Computed values

hexagonal-diamond germanium by GGA-PBEsol → lattice constant a 3.997 Å, lattice constant c 6.589 Å, density 5.292 g/cm³, mean distance to the nearest neighbour 2.452 Å, shortest distance from Ge to its first shell of neighbours 2.452 Å, longest distance from Ge to its first shell of neighbours 2.466 Å [lab value: Ge (P63/mmc): a = 3.986, c = 6.577 Å (nanostructure, synchrotron X-ray diffraction); Ge (diamond, Fd-3m): density 5.32 g/cm³ (298 K)]
aluminum niobate (Cmmm) by GGA-PBE → lattice constant a 6.432 Å, lattice constant b 6.585 Å, lattice constant c 2.995 Å, density 4.814 g/cm³, mean distance to the nearest neighbour 1.959 Å, shortest distance from Nb to its first shell of neighbours 1.981 Å
Ni2BO3F (Pnma) by PBE+U → lattice constant a 9.347 Å, lattice constant b 3.113 Å, lattice constant c 9.501 Å
GaScMgO4 (R3m), uniaxial [0001] strain of +3% by GGA-PBE → lattice constant a 3.302 Å, lattice constant c 26.06 Å, density 4.108 g/cm³, mean distance to the nearest neighbour 1.998 Å, shortest distance from Mg to its first shell of neighbours 1.986 Å, longest distance from Mg to its first shell of neighbours 2.036 Å